Calculated properties

Compound  Space group  System  Functional  Remark  Result  observed
marcasite iron ditelluride  -  -  DFT (LDA)  doubtful: the gap is so narrow that the bands may be crossed or inverted  calculated minimum vertical band gap 0.561 eV  -
Mg2H2O3  -  two-dimensional structure, +1.5% in-plane biaxial strain  GLLB-SC  -  calculated minimum vertical band gap 7.624 eV  -
Ga4TeSe3  P-3m1  +6.75% shear strain between [11-20] and [0001]  HSE06@PBE  -  calculated minimum vertical band gap 1.278 eV  -
PbO (lead(II) oxide)  P4/nmm  -  rVV10  -  calculated minimum vertical band gap 1.989 eV  smallest direct gap = 2.84 eV (300 K, optical absorption)
NaAgB2H8  P3m1  -  r2SCANh  -  calculated minimum vertical band gap 4.580 eV  -
Ge2CO6  C2  -  PBE+D3(BJ)  -  calculated minimum vertical band gap 3.879 eV  -
Rb2SnF6 (rubidium hexafluorostannate)  P-3  -  GLLB-SC  -  calculated minimum vertical band gap 9.610 eV  -
PbGeO2  P4/nmm  -  HSE06@PBE  -  calculated minimum vertical band gap 2.404 eV  -
sodium sulfate-V  -  +1.5% (001) biaxial strain  WC  -  calculated minimum vertical band gap 4.945 eV  -
Pb2ZrSnO6  I4mm  +1% (001) biaxial strain  r2SCAN+rVV10  -  calculated minimum vertical band gap 2.942 eV  -
CsRbZrCl6  F-43m  -  DFT-HSE06  -  calculated minimum vertical band gap 5.043 eV  -
rutile iron(II) fluoride  P42/mnm  +2% axial strain in the [100] direction  r2SCAN0  -  calculated minimum vertical band gap 4.867 eV; maximum spin magnetic moment on a single atom 3.761 μB  unstrained FeF2 (P42/mnm): ordered moment = 4 μB (for Fe, 23 K)
ordered In0.5Al0.5P0.75As0.25  R3m  (0001) plane strained biaxially by -3.6%, remaining dimensions unchanged  RPBE  -  calculated minimum vertical band gap 1.782 eV  -
ordered In0.25Ga0.75S  P3m1  -  GLLB-SC  -  calculated minimum vertical band gap 2.161 eV  -
ordered Mg0.1Cd0.1Zn0.8Se  P3m1  +3% (10-10) biaxial strain  DFT-r2SCAN  -  calculated minimum vertical band gap 1.208 eV  -
wurtzite AlN  P63mc  +2.4% uniaxial strain along [0001], other dimensions held  DFT-PBE  -  calculated minimum vertical band gap 4.065 eV  unstrained AlN (hexagonal, P63mc): band gap = 6.28 eV (0 K)